Simulation summary

PBE+D3(BJ) gives 4H-SnS₂ (+1.6% biaxial strain in (0001), no Poisson relaxation) a lowest ω_opt(Γ) (< 0 if imaginary) of 27.50 cm-1 and a relative permittivity εr (electronic contribution, averaged over directions) of 7.896. As measured, unstrained SnS2 (P-3m1) has an electronic permittivity of 7.6 (in the basal plane).
GGA-PBEsol predicts that Nb₂TiVSe₈ in C2/m, No. 12 (-0.75% (001) biaxial strain) has a mean atomic volume of 20.2 Å^3/atom.
PBE+D3(BJ) gives ZrPtSe₄ in P2/m, No. 10 (sheared by +2.25% between the [001] and [010] axes) an E(ε) − E(0) of 0.976 meV/atom and a shear stress of 0.645 GPa.
WC predicts that cubic perovskite CsSrF₃ has a mean atomic volume of 21.3 Å^3/atom.
GGA-PBEsol gives In2GaP2As in Imm2 a mean atomic volume of 24.4 Å^3/atom.
LDA predicts that RbAgCuBr₄ in P4₂/mmc, No. 131 (+2% (100) biaxial strain) has a theoretical band gap of 0.00 eV.
GGA-PBEsol predicts that BaBi₂HfO₆ in R32, No. 155 (P = 6 GPa) has a mean atomic volume of 15.5 Å^3/atom.
GGA-PBE predicts that Cd₃S₂Te in P3m1, No. 156 has a unit-cell edge length a of 4.347 Å, a unit-cell edge length c of 10.70 Å, a ρ of 5.015 g/cm³ and a nearest-neighbor distance averaged over all atoms of 2.609 Å.
GGA-PBEsol gives a sheet of NiBi2Te4 a workfunction of 4.34 eV.
r²SCAN gives ordered HfSe₀.₅Te₁.₅ in P3m1, No. 156 (remark: doubtful: it includes the strain energy of another functional's geometry) an enthalpy of formation of -0.94 eV/atom.
HSE predicts that ordered MgSe₀.₇₅S₀.₂₅ in P4̄3m, No. 215 has a theoretical minimum direct band gap of 3.745 eV.
LDA (VWN) predicts that SrHfO₃ in R3m, No. 160 has a theoretical minimum direct band gap of 3.863 eV. Experimentally, SrHfO3 (Pnma) has a band gap of 6.1 eV (film, spectroscopic ellipsometry).
GGA-PBEsol gives bcc Fe in Im3̄m, No. 229 (uniaxial [110] strain of +1.5%) a net magnetic moment μ of 2.15 μ_B/atom. Experiment gives unstrained Fe (Im-3m) a saturation moment per atom of 2.22 μB (magnetization).
GGA-PBEsol predicts that CdS in P6₃/mmc, No. 194 (uniaxial [112̄0] strain of -1%) has a lowest ω_opt(Γ) (< 0 if imaginary) of 59.12 cm-1.
SCAN gives AgF in Pm3̄m, No. 221 (-1% (001) biaxial strain) an E(ε) − E(0) of 1.335 meV/atom and an average in-plane stress (σxx + σyy)/2 (tensile > 0) of -1.099 GPa.
MACE-MPA-0 (machine-learned potential) gives Mg₂CrMoO₈ in I4̄m2, No. 119 a lowest ω_opt(Γ) (< 0 if imaginary) of -44.74 cm-1.